Simulation summary

Mo | PBE | elastic constant C44 103.3 GPa | Poisson's ratio (Hill average) 0.301 | longitudinal speed of sound in a polycrystal 6.499 km/s | transverse speed of sound in a polycrystal 3.469 km/s | elastic Debye temperature 459.6 K; vs expt.: C44 = 110 GPa (bcc, single crystal, 298 K), Poisson's ratio = 0.307, longitudinal speed of sound = 6300 m/s (typical value), transverse speed of sound = 3350 m/s (298 K), Debye temperature = 380 K (approximate value)
trigonal W4S7Se (P3m1, #156), 2 GPa | PBE+D3(BJ) | lattice constant a 3.152 Å | lattice constant c 23.90 Å | density 8.391 g/cm³ | mean distance to the nearest neighbour 2.412 Å | shortest distance from S to its first shell of neighbours 2.397 Å | longest distance from S to its first shell of neighbours 2.404 Å
tetragonal SrSnPb2 intermetallic (P4/mmm, #123), 1 GPa | PBE+D3(BJ) (remark: doubtful) | density of states within about 0.2 eV of the Fermi level 0.348 states/eV per atom | mean Fermi velocity 5.020 10⁵ m/s
rhombohedral In4GaAsSb4 (R3m, #160) | PBE | lattice constant a 4.573 Å | lattice constant c 56.04 Å | density 5.356 g/cm³ | mean distance to the nearest neighbour 2.761 Å
monoclinic HfO2, (010) biaxial strain, ε = -0.5% | LDA | calculated smallest direct gap 3.966 eV; vs expt.: unstrained HfO2 (monoclinic, P21/c): smallest direct gap = 5.61 eV (powder, 300 K, diffuse reflectance)
monoclinic InS (indium sulfide) (C2/m, #12) | PBE+D3(BJ) | lowest optical phonon at the zone centre (negative if imaginary) 52.95 cm⁻¹
monoclinic PtNiGeSi (Pm, #6), (001) biaxial strain, ε = +3% | WC | density of states within about 0.2 eV of the Fermi level 0.332 states/eV per atom
half-Heusler MnPtSn (F-43m), at 6 GPa | MACE-MPA-0 (machine-learned potential) | lowest optical phonon at the zone centre (negative if imaginary) 161.6 cm⁻¹
monoclinic PtPdSi2 (platinum palladium silicide) (P2_1/m, #11), -0.5% uniaxial strain parallel to [100] | PBEsol | longest distance from Pt to its first shell of neighbours 2.915 Å | mean transverse strain 0.158 %
cubic PdFe intermetallic (Pm-3m, #221), 7.5 GPa | PBE | magnetic moment 1.69 μB per atom; vs expt.: Fe0.5Pd0.5 (alloy, Fm-3m) at ambient pressure: saturation moment per atom = 1.604 μB
monoclinic K2SnGeCl6 (Pm, #6), (100) biaxial strain, ε = -0.75% | r2SCAN | lattice constant a 5.729 Å | lattice constant b 6.923 Å | lattice constant c 7.785 Å | density 2.694 g/cm³ | mean distance to the nearest neighbour 2.578 Å | shortest distance from Cl to its first shell of neighbours 2.318 Å
tetragonal TaSbO5 (I4mm, #107), 5 GPa | optB86b-vdW | electron effective mass 1.10 electron masses
monoclinic Ba2MnOF6 (Cc, #9) | PBE+U | formation energy -3.45 eV per atom
tetragonal Sr2ZrTiO6 (strontium zirconium titanium oxide) (I4/m, #87) | PBEsol | energy relative to the P4/mmm structure -35.18 meV/atom
tetragonal MgCuO2 (magnesium copper oxide) (I4_1/amd, #141) | SCAN (remark: doubtful: it includes the strain energy of another functional's geometry) | formation energy -1.86 eV per atom
SiGe (P63/mmc) | PW91 (remark: doubtful: it includes the strain energy of another functional's geometry) | formation energy 0.37 eV per atom
monoclinic Al4Se3Te3 (P2/m, #10) | PBE+D3(BJ) | lattice constant a 6.606 Å | lattice constant b 3.821 Å | lattice constant c 9.569 Å | density 5.106 g/cm³ | mean distance to the nearest neighbour 2.587 Å | β of the conventional cell 101.5 °
trigonal In2Ga2S3Se (P3m1, #156), (0001) biaxial strain, ε = +1.5% | r2SCAN+D3(BJ) | calculated smallest direct gap 0.975 eV
CaCdS2O8 (Amm2), +2.4% uniaxial strain along [100], other dimensions held | PBEsol | electron effective mass 0.52 electron masses
hexagonal MoP (molybdenum phosphide) (P6_3/mmc, #194), 10 GPa | LDA | volume 13.4 Å³ per atom; vs expt.: MoP (P-6m2) at ambient pressure: volume = 14.35 Å³/atom (diffraction)
orthorhombic ScZrTaV intermetallic (Pmm2, #25) | revPBE | density of states within about 0.2 eV of the Fermi level 1.042 states/eV per atom | mean Fermi velocity 3.172 10⁵ m/s
monoclinic ScYO3 (scandium yttrium oxide) (Cm, #8) | PBEsol | calculated smallest direct gap 3.795 eV
orthorhombic PdSn4 intermetallic (Ccce, #68), -1% uniaxial strain parallel to [001] | PBE | density of states within about 0.2 eV of the Fermi level 0.363 states/eV per atom | energy relative to the unstrained cell 0.647 meV/atom | uniaxial stress, positive in tension -0.464 GPa
Mg3MnAl9Si5 (P-62m) | PBE | volume 16.8 Å³ per atom